Calculated properties

At the vdW-DF-cx level, ordered W0.75Mo0.25 (Cmcm) shows a D(E) averaged from about 0.2 eV below to about 0.2 eV above EF of 0.469 states/eV per atom.

According to PET-OMat-S (machine-learned potential), ordered In0.75Ga0.25Sb (P-4m2) (remark: without LO-TO splitting) has a top zone-centre optical mode of 190 cm-1.

Measurements on BiTeI (trigonal layered ambient-pressure phase, P3m1) find a highest zone-centre phonon of 150 cm⁻¹ (single crystal, polarised Raman spectroscopy). According to r2SCAN+D3(BJ), BiTeI (bismuth telluride iodide) (C2/m) (remark: without LO-TO splitting) has a top zone-centre optical mode of 150 cm-1.

According to r2SCAN+D3(BJ), SnKFI2 (P21/m) (under biaxial strain of +1.5% in the (001) plane) has a cell parameter a of 8.387 angstrom, a unit-cell edge length b of 4.555 angstrom, a c of 9.032 angstrom, a crystal density of 4.433 g/cc, a nearest-neighbor distance averaged over all atoms of 2.648 angstrom and a shortest I nearest-neighbour distance of 3.158 angstrom.

According to DFT (r2SCAN), Zn5HgSe2Te4 (P3m1) has a cell parameter a of 4.270 angstrom, a c of 21.07 angstrom, a crystal density of 5.968 g/cc and a nearest-neighbor distance averaged over all atoms of 2.570 angstrom.

At the PET-OMAD-S (machine-learned potential) level, TaNbAsSb (Pc) shows a volume of 19.0 Å^3/atom.

According to MACE-MPA-0 (machine-learned potential), BeHg2ZnTe4 (Pmm2) has a volume of 31.2 Å^3/atom.

At the SG4 level, omega-phase titanium (uniaxial strain ε = -2.4% along [1-100]) shows a minimum optical phonon frequency ω_min at the Γ point (imaginary modes negative) of 134.2 cm-1.

According to SG4, RhAl (I41/amd) has a volume of 13.6 Å^3/atom.

According to MACE-MPA-0 (machine-learned potential), HgZn5O6 (C2/m) has a volume of 11.1 Å^3/atom.

At the AM05 level, Al3La2C (Imm2) shows a D(E) averaged from about 0.2 eV below to about 0.2 eV above EF of 0.521 states/eV per atom.

At the hybrid DFT (HSE06) level, InSc2YN4 (P4/mmm) shows a computed energy gap of 1.20 eV.